Ag2Pb3Bi7Cu3S16 (P21/m): calculated and measured properties

Density: calculated: r2SCAN 6.81 g/cm³ | experiment: 6.899 g/cm³ (berryite, calculated from X-ray cell)
Volume: calculated: r2SCAN 23.64 Å³/atom | experiment: 23.32 Å³/atom (diffraction)